| Formula | Space group | Case | Functional | Remark | Result | measured |
|---|---|---|---|---|---|---|
| Rb2AgZrOF5 | I4mm | - | sX-LDA | - | theoretical band gap 4.7 eV | - |
| Ca2Cd2AsS2Cl | Imm2 | - | HSE06 | - | theoretical band gap 1.3 eV | - |
| Sc2InYN4 | C2/m | - | evGW0@r2SCAN | - | theoretical band gap 1.9 eV | - |
| AlPbO3 | P-31m | uniaxial ε_[11-20] = +1%, ε⊥ = 0 | HSE12 | - | theoretical band gap 1.7 eV | - |
| CsAgH2I4 | I422 | - | PET-MAD-S 1.6 (machine-learned potential) | - | formation energy -0.5 eV per atom | - |
| CuInZrSe3 | P21/m | - | HSE06 | - | theoretical smallest direct gap 0.815 eV; hole mass (harmonic mean over directions) 0.354 m_e | - |
| CsCl-type RhIn | Pm-3m | -3% biaxial strain in the (001) plane, other dimensions held | r²SCAN | without LO-TO splitting | highest zone-center phonon frequency 208 cm⁻¹ | - |
| Sc3ZnGa2 | P4/mmm | - | GAM | - | density of states within about 0.2 eV of the Fermi level 0.607 states/eV per atom | - |
| yttrium nitride | P63/mmc | - | HSE06 | - | theoretical band gap 1.7 eV | YN (Fm-3m): band gap 1.5 eV |
| CsRbTeSe | P3m1 | - | PBEsol | - | bulk modulus 13 GPa | - |
| CsAlSe3 | Cc | -0.8% equibiaxial strain in (001) | HSE06 | - | theoretical smallest direct gap 2.917 eV | - |
| Cs2SrCl4 | I4/mmm | - | PBEsol | - | mean electron effective mass 0.42 electron masses | - |
| ZrHf2Ru | P4mm | - | PBEsol | - | volume 19 Å³ per atom | - |
| Cd3ZnS4 | R3m | - | HSE06 | - | theoretical band gap 2.3 eV | - |
| Nb2TaC3 | Immm | - | HSE06 | without LO-TO splitting | highest zone-center phonon frequency 647 cm⁻¹ | - |
| rocksalt calcium oxide | Fm-3m | [110], [001] shear strain component = +3% | HSE06 | - | theoretical smallest direct gap 5.625 eV | unstrained CaO (Fm-3m): smallest direct gap 7.08 eV (assigned to Γ though others put the least direct gap at X, at an unstated temperature) |
| Rb2Na2HgAs2 | R-3m | - | LDA | without LO-TO splitting | highest zone-center phonon frequency 261 cm⁻¹ | - |
| YBiSbInO6 | R3 | at 2 GPa | HSE06 | - | theoretical smallest direct gap 4.251 eV | - |
| V3Mn | P4/mmm | - | HSE06 | - | theoretical band gap 0.0 eV | - |
| Ba2SrAl2MoO9 | P-3m1 | - | PBEsol | - | formation energy -2.8 eV per atom | - |
| Ir2CdGa | Cmmm | - | PBEsol | - | volume 15 Å³ per atom | - |
| In2Sb | P63/mmc | - | TM | - | formation energy 0.0 eV per atom | - |
| ZrNi2P2 | I4/mmm | - | MS-B86bl | - | volume 13 Å³ per atom | - |
| LuBiO3 | R-3 | 2 GPa | r²SCAN | - | lattice constant a 5.904 Å; lattice constant c 14.46 Å; density 9.860 g/cm³; mean distance to the nearest neighbour 2.196 Å | - |
| Pb4GeSn3 | Amm2 | (010) biaxial strain, ε∥ = -2.4%, ε⊥ = 0 | r2SCAN+SOC | - | density of states within about 0.2 eV of the Fermi level 0.108 states/eV per atom; energy relative to the unstrained cell 11.61 meV/atom; mean in-plane stress, positive in tension -2.228 GPa | - |
| HfIrCu | Cmcm | -0.8% equibiaxial strain in (010) | r²SCAN | - | lattice constant a 4.160 Å; lattice constant b 9.172 Å; lattice constant c 5.018 Å; density 15.06 g/cm³; mean distance to the nearest neighbour 2.602 Å; shortest distance from Ir to its first shell of neighbours 2.594 Å | - |
| La4Pd3O8 | I4/mmm | - | MACE-MPA-0 (machine-learned potential) | - | elastic constant C44 7.07 GPa; Poisson's ratio (Hill average) 0.392 | - |
| YHBrI | P63mc | at 2 GPa | HSE06+D3 | - | lowest optical phonon at the zone centre (negative if imaginary) 21.49 cm⁻¹ | - |
| MgPb2ZnTe4 | R3m | keeping the MgHg2ZnTe4 lattice | r²SCAN | - | lowest optical phonon at the zone centre (negative if imaginary) -37.21 cm⁻¹ | - |
| AgYSn2 | P4/mmm | - | LDA | doubtful | mean Fermi velocity 6.436 10⁵ m/s | - |
| Sr2AuCu | R3m | - | vdW-DF-cx | - | density of states within about 0.2 eV of the Fermi level 0.493 states/eV per atom; Drude plasma energy (mean over directions) 3.901 eV; Drude plasma energy (in the basal plane) 3.862 eV; resistivity times mean free path, ρλ (mean over directions) 21.08 10⁻¹⁶ Ω m²; resistivity times mean free path, ρλ (in the basal plane) 21.58 10⁻¹⁶ Ω m² | - |
| PtNiCuAl3 | P3m1 | uniaxial ε_[1-100] = +2.4%, ε⊥ = 0 | r²SCAN | - | theoretical band gap 0.0 eV | - |